At the PBEsol level, TiCo2Ni (#123) shows a density of states within about 0.2 eV of the Fermi energy of 0.934 states/eV per atom, an avg. Fermi velocity vF of 2.384 10⁵ m/s, a spin polarisation near the Fermi level of -53.96 %, a Hill shear modulus of 108.2 GPa, a VRH Young's modulus of 278.2 GPa and an elastic modulus C11 of 309.1 GPa.
At the PBEsol level, W2RuCu (#65) (with the lattice vectors of W2RuPt) shows a λe-ph of 0.511 and an electron mean free path λ (300 K) of 6.205 nm.
At the PBEsol level, Cd3Zn2STe4 (Cm) (-3.6% biaxial strain in the (010) plane) shows a lowest zone-center optical phonon frequency (negative if imaginary) of 28.40 cm-1.
According to r²SCAN+D3(BJ)-ATM, Ba2TiNbO6 (#225) has a density of states within about 0.2 eV of the Fermi energy of 0.220 states/eV per atom.
According to MN15-L, Pd2FeAu (P4/mmm) has a density of states within about 0.2 eV of the Fermi energy of 0.600 states/eV per atom, a spin polarisation near the Fermi level of -59.69 % and a maximum local spin moment of 3.455 μ_B.
At the r2SCAN level, La4CSeS2 (#10) (with the lattice vectors of Y4CSeS2) shows a nearest-neighbor distance averaged over all atoms of 2.688 angstrom and an average distance from the La site to its 6 nearest neighbors of 2.757 angstrom.
According to DD-r²SCANH, BeS (P42/mnm) (-0.5% uniaxial strain along [001]) has a computed min. direct gap of 5.596 eV.
According to r²SCAN+D3(BJ), Li2CdSiSeSTe2 (Cm) has a volume of 25.5 Å3/atom.
At the PBEsol level, Mn3Fe2RuNi3Ga3 (#44) shows an E_form of -0.19 eV/atom.
At the PBEsol level, MoCuNi2 (#139) (remark: without LO-TO splitting) shows a highest phonon wavenumber at q = 0 (without LO–TO splitting) of 267 cm-1.
According to optB88-vdW, Ga4PAsSb2 (#160) has a computed band gap of 0.00 eV.
According to MACE-MPA-0 (machine-learned potential), BaAuO2 (#194) (sheared by +1.12% between the [0001] and [11-20] axes) has a strain energy Es of 0.070 meV/atom and a shearing stress of 0.081 GPa.
At the PET-OMat-S (machine-learned potential) level, Zr2AuAg (#25) shows a bulk modulus B0 of 112 GPa.
According to LDA, Sc2TeSe3 (#1) (-4.5% equibiaxial strain in (010)) has a volume of 22.8 Å3/atom.
At the HSE06 level, Ti2Cu3Ga (#123) (with the lattice vectors of Ti2Ru3Ga) shows a magnetic moment per atom of 0.29 μB/atom.
According to HSE06, GaN (#136) (under 4 GPa) has a computed min. direct gap of 3.336 eV. Measurements on GaN (P63mc) at ambient pressure find a band gap of 3.39 eV (300 K).
At the WC level, Al4SbAsBi2 (I-4) shows a volume of 29.1 Å3/atom.
According to HSE06, PdNiO2 (#166) has a density of states within about 0.2 eV of the Fermi energy of 0.451 states/eV per atom and an avg. Fermi velocity vF of 3.868 10⁵ m/s.
According to HISS, Si3C (#156) has a computed band gap of 0.00 eV.
According to MS0, HfGeAs (#129) has a density of states within about 0.2 eV of the Fermi energy of 0.330 states/eV per atom.
According to optPBE-vdW, Ga4AsBi3 (#160) has an E_form of -0.04 eV/atom.
According to PBEsol, CaIrZn (#74) has a lowest zone-center optical phonon frequency (negative if imaginary) of 70.44 cm-1, a λe-ph of 0.712 and an electron mean free path λ (300 K) of 3.338 nm.
According to PET-OMat-S (machine-learned potential), Hg6S4SeTe (P3m1) (remark: without LO-TO splitting) has a highest phonon wavenumber at q = 0 (without LO–TO splitting) of 255 cm-1.
According to SOGGA, HfSi (#63) has a volume of 16.5 Å3/atom. As measured, HfSi (Pnma) has a volume of 16.97 Å³/atom (diffraction).